Computed values

Compound; Space group; System; Method; Result; lab value
(001) TlBi(AsO4)2 surface; I-4; -; HSE06, with the vacuum from r²SCAN+rVV10; "ionisation potential at the HSE06 level 8.33 eV; depth of the HSE06 conduction band edge below the vacuum level at the most stable surface 5.65 eV"; -
Na2PbHg3Cl12; C2/m; (001) surface; HSE06, with the vacuum from r²SCAN+rVV10; "ionisation potential at the HSE06 level 8.43 eV; depth of the HSE06 conduction band edge below the vacuum level at the most stable surface 5.79 eV"; -
(110) AsClF4 surface; Imm2; against: InP; HSE06, with the vacuum from r²SCAN+rVV10; "ionisation potential at the HSE06 level 10.17 eV; EA (HSE06) 4.49 eV"; -
(001) CuAu-ordered CuAlS2 surface; -; against: water; HSE06, with the vacuum from r²SCAN+rVV10; "ionisation potential at the HSE06 level 5.47 eV; EA (HSE06) 2.54 eV"; -
(101) RuSi4P4 surface; P1; -; HSE06, with the vacuum from r²SCAN+rVV10; "ionisation potential at the HSE06 level 5.92 eV; EA (HSE06) 3.69 eV"; -
(001) TiO2 surface; Pmmn; -; HSE06, with the vacuum from r²SCAN+rVV10; "ionisation potential at the HSE06 level 9.48 eV; depth of the HSE06 conduction band edge below the vacuum level at the most stable surface 4.73 eV"; "TiO2 (P42/mnm): ionisation energy 7.36 eV (single crystal, (001) face, photoelectron spectroscopy); TiO2 (phase not stated): electron affinity 4.1 eV"
TiCl2F2; I4/mmm; (001) surface; HSE06, with the vacuum from r²SCAN+rVV10; "ionisation potential at the HSE06 level 8.95 eV; EA (HSE06) 6.35 eV"; -
(010) Hf2Br6Cl surface; C2/m; against: TiO2; HSE06, with the vacuum from r²SCAN+rVV10; "ionisation potential at the HSE06 level 5.43 eV; EA (HSE06) 4.31 eV"; -
(11-20) ThZnPN surface; R-3m; -; HSE06, with the vacuum from r²SCAN+rVV10; "ionisation potential at the HSE06 level 4.13 eV; EA (HSE06) 2.29 eV"; -
(100) orthorhombic GeS surface; -; -; HSE06, with the vacuum from r²SCAN+rVV10; "ionisation potential at the HSE06 level 5.11 eV; EA (HSE06) 3.42 eV"; "GeS (Pnma): electron affinity 4.11 eV (photoemission ionisation energy minus band gap); GeS (orthorhombic (GeS-type, Pnma)): ionisation energy 5.7 eV (photoemission)"
(001) NaBiO3 surface; C2/m; -; HSE06, with the vacuum from r²SCAN+rVV10; "ionisation potential at the HSE06 level 6.88 eV; depth of the HSE06 conduction band edge below the vacuum level at the most stable surface 4.36 eV"; -
YBi3O4Cl4; Pmm2; (010) surface; HSE06, with the vacuum from r²SCAN+rVV10; "ionisation potential at the HSE06 level 6.50 eV; EA (HSE06) 2.70 eV"; -
(001) Tl2Cu2GeS4 surface; Ibam; -; HSE06, with the vacuum from r²SCAN+rVV10; "ionisation potential at the HSE06 level 4.22 eV; depth of the HSE06 conduction band edge below the vacuum level at the most stable surface 2.84 eV"; -
(0001) BiAlTeO6 surface; P312; -; HSE06, with the vacuum from r²SCAN+rVV10; "ionisation potential at the HSE06 level 5.69 eV; EA (HSE06) 1.79 eV"; -
PbAl2O4; Ama2; (100) surface, against: CdTe; HSE06, with the vacuum from r²SCAN+rVV10; "ionisation potential at the HSE06 level 6.79 eV; EA (HSE06) 1.85 eV"; -
(11-20) RbSbF6 surface; R-3; -; HSE06, with the vacuum from r²SCAN+rVV10; "ionisation potential at the HSE06 level 11.53 eV; depth of the HSE06 conduction band edge below the vacuum level at the most stable surface 3.76 eV"; -
(001) GaCl surface; C2/m; -; HSE06, with the vacuum from r²SCAN+rVV10; "ionisation potential at the HSE06 level 5.06 eV; EA (HSE06) 3.80 eV"; -
(10-14) calcite-type InBO3 surface; -; against: CdTe; HSE06, with the vacuum from r²SCAN+rVV10; "ionisation potential at the HSE06 level 8.46 eV; EA (HSE06) 3.78 eV"; -
CrUO5(SO4); P-1; (100) surface; HSE06, with the vacuum from r²SCAN+rVV10; "ionisation potential at the HSE06 level 9.92 eV; depth of the HSE06 conduction band edge below the vacuum level at the most stable surface 6.04 eV"; -
(100) CuGaI4 surface; I-4; -; HSE06, with the vacuum from r²SCAN+rVV10; "ionisation potential at the HSE06 level 6.49 eV; EA (HSE06) 3.72 eV"; -
(11-20) SrNiF6 surface; R-3m; against: water; HSE06, with the vacuum from r²SCAN; "ionisation potential at the HSE06 level 10.95 eV; EA (HSE06) 7.01 eV"; -
(0001) AlAsO3 surface; R-3; -; HSE06, with the vacuum from r²SCAN+rVV10; "ionisation potential at the HSE06 level 6.37 eV; depth of the HSE06 conduction band edge below the vacuum level at the most stable surface 1.28 eV"; -
(10-10) 2H delafossite AgCoO2 surface; -; -; HSE06, with the vacuum from r²SCAN+rVV10; "ionisation potential at the HSE06 level 6.45 eV; depth of the HSE06 conduction band edge below the vacuum level at the most stable surface 3.69 eV"; -
(001) Tl5Se2Br surface; I4/mcm; -; HSE06, with the vacuum from r²SCAN+rVV10; "ionisation potential at the HSE06 level 3.98 eV; depth of the HSE06 conduction band edge below the vacuum level at the most stable surface 3.63 eV"; -
ZnInIO6; P42nm; (110) surface, against: water; HSE06, with the vacuum from r²SCAN+rVV10; "ionisation potential at the HSE06 level 9.41 eV; EA (HSE06) 6.96 eV"; -
(110) CuGaSiTe4 surface; I-4; against: TiO2; HSE06, with the vacuum from r²SCAN+rVV10; "ionisation potential at the HSE06 level 5.63 eV; EA (HSE06) 4.07 eV"; -
(0001) KAc3P2Te2 surface; R-3m; -; HSE06, with the vacuum from r²SCAN+rVV10; "ionisation potential at the HSE06 level 2.64 eV; EA (HSE06) 1.54 eV"; -
CuAlSe2; Pmc21; (010) surface; HSE06, with the vacuum from r²SCAN+rVV10; "ionisation potential at the HSE06 level 5.47 eV; depth of the HSE06 conduction band edge below the vacuum level at the most stable surface 3.25 eV"; -
Nb6Mo3O18(SeO3)4(SeO4)2; C2; (001) surface; HSE06, with the vacuum from r²SCAN+rVV10; "ionisation potential at the HSE06 level 9.91 eV; depth of the HSE06 conduction band edge below the vacuum level at the most stable surface 5.83 eV"; -
(001) Bi2O2Se surface; I4/mmm; -; HSE06, with the vacuum from r²SCAN+rVV10; "ionisation potential at the HSE06 level 5.69 eV; EA (HSE06) 4.55 eV"; Bi2O2Se (I4/mmm): ionisation energy 5.1 eV (n-type, valence band level)
CuAlGeSe4; I-4; (100) surface; HSE06, with the vacuum from r²SCAN+rVV10; "ionisation potential at the HSE06 level 6.56 eV; depth of the HSE06 conduction band edge below the vacuum level at the most stable surface 4.51 eV"; -
(11-20) LaLuAl2O6 surface; R3; against: SiC; HSE06, with the vacuum from r²SCAN; "ionisation potential at the HSE06 level 7.55 eV; EA (HSE06) 0.79 eV"; -